First-principles data

Compound & Symmetry & System & Method & Average volume per atom [Å³/atom] & measured \\
\hline
ZnHg3Se4 & Amm2, #38 & - & PET-MAD-S 1.6 (machine-learned potential) & 28 & - \\
Sc2Se2Te & Immm, #71 & - & GGA-PBEsol & 26 & - \\
TiSn & P6_3/mmc, #194 & - & LAK & 23 & - \\
3R-WSe2 & - & - & r2SCAN+D3(BJ) & 21 & WSe2 (P63/mmc): volume = 20.26 Å³/atom (diffraction) \\
TaAu5 & C2/m, #12 & - & MS1 & 17 & - \\
YAu2Si2 & I4/mmm & - & GAM & 18 & - \\
Mg3Ir2RhSn3 & P-62m & - & SG4 & 18 & - \\
Al2O3 & P6_3/mmc, #194 & - & HSE06 hybrid DFT & 9 & Al2O3 (R-3c): volume = 8.49 Å³/atom (298 K, diffraction) \\
CsNaZnO2 & C2/c & - & r2SCAN+D3(BJ)-ATM & 16 & - \\
InGa4Al2P7 & R3m, #160 & - & GGA-PBEsol & 21 & - \\
SP2O6F2 & P-3, #147 & - & r2SCAN+D3(BJ) & 12 & - \\
Ti5W4 & P-3m1, #164 & - & HSE06 hybrid DFT & 16 & - \\
KLa2FeO6 & R-3, #148 & - & r2SCAN+rVV10 & 14 & - \\
BaO & P6_3mc, #186 & - & GGA-PBEsol & 24 & - \\
RbKCu2O2 & Amm2, #38 & - & MACE-MPA-0 (machine-learned potential) & 23 & - \\
Cu2Ga3 & P-3m1 & +0.75% uniaxial strain along [0001] & GGA-PBEsol & 15 & - \\
LaLu3S8 & P1 & - & r2SCAN+rVV10 & 23 & - \\
MgY2SiO6 & R-3, #148 & - & r2SCAN+rVV10 & 10 & - \\
Co2In3 & P-3m1, #164 & - & r2SCAN meta-GGA & 18 & - \\
Y6Pb3O2 & I4/mmm, #139 & - & HSE06 hybrid DFT & 25 & - \\
SiH & P-3m1 & - & r2SCAN+rVV10 & 16 & volume = 17.15 Å³/atom (diffraction) \\
Ba2HfS4 & I4/mmm, #139 & - & HSE06 hybrid DFT & 27 & - \\
Mg2TaN3 & C2/c, #15 & - & GGA-PBEsol & 12 & - \\
monoclinic AlNbO4 & C2/m & +1% biaxial strain in the (001) plane & r2SCAN meta-GGA & 12 & - \\
YIr2Al3 & P6/mmm, #191 & - & MACE-MPA-0 (machine-learned potential) & 17 & - \\
Hf2W3Pt & R-3m, #166 & - & HSE06 hybrid DFT & 18 & - \\
Ca3SiF2 & Cmcm, #63 & - & r2SCAN meta-GGA & 21 & - \\
hexagonal HfB2 & - & - & HISS & 10 & volume = 9.90 Å³/atom (diffraction) \\
IrPtSi2 & Pmc2_1, #26 & - & HSE06 hybrid DFT & 14 & - \\
Hf3Te2SeH3I3 & Cm, #8 & - & DFT-LDA & 21 & - \\
In2Ga2PAs3 & P3m1, #156 & - & r2SCAN meta-GGA & 25 & - \\
Os3As2 & P-3m1 & - & GGA-PBEsol & 15 & - \\